Calculated properties

With DFT-r2SCAN, we obtain for Mg2HfZr7Zn2 (I4mm) (+1% uniaxial strain along [001]) an a of 4.534 angstrom, a cell length c of 25.44 angstrom, a theoretical density of 6.327 g/cc, a mean NN distance of 3.023 angstrom, a minimum first-shell coordination distance d$_{min}$ of Hf of 2.893 angstrom and a d$_{max}$ from Hf to its first coordination shell of 3.206 angstrom.

Calculations on As$_2$O$_3$Zr$_3$ (Cmcm) with DFT-r2SCAN yield a volume of 18.5 Å³/atom.

In experiments on unstrained Cu4Ti3 (I4/mmm), the ordered moment is 0.17 μB (single crystal, for Ti, 5 K, single-crystal neutron diffraction). Calculations on Cu$_4$Ti$_3$ (I4/mmm) ((001) in-plane biaxial strain of -2%) with r²SCAN+D3(BJ)-ATM yield a mean density of states in a window of roughly ±0.2 eV centred on E$_F$ of 0.413 states/eV per atom, a near-E$_F$ spin polarization of -1.10 % and a largest single-site spin moment (m$_{max}$) of 0.421 μ_B.

With GFN1-xTB (tight binding), we obtain for Si7C (Amm2) (remark: without LO-TO splitting) a maximum zone-center phonon frequency (no LO-TO splitting) of 509 cm^-1.

Calculations on Ga6AlAsSb6 (Imm2) (+0.5% uniaxial strain along [100]) with DFT-HSE06 yield a d$_{max}$ from Al to its first coordination shell of 2.670 angstrom and an average strain perpendicular to the loading direction of -0.111 %.

With optB88-vdW, we obtain for BaCaSr$_{4}$In$_{2}$O$_{2}$ (I4/mmm) (strained +2.25% in shear between [001] and [100]) a mean density of states in a window of roughly ±0.2 eV centred on E$_F$ of 0.827 states/eV per atom.

Calculations on tetragonal PbTiO3 (P4mm) with GW (G0W0@PBEsol) yield a calculated E$_g$^dir of 3.857 eV.

Calculations on β-oxalic acid (C$_2$H$_2$O$_4$) (under 3 GPa pressure) with HSE06+D3(BJ) (remark: without LO-TO splitting) yield a maximum zone-center phonon frequency (no LO-TO splitting) of 2929 cm^-1.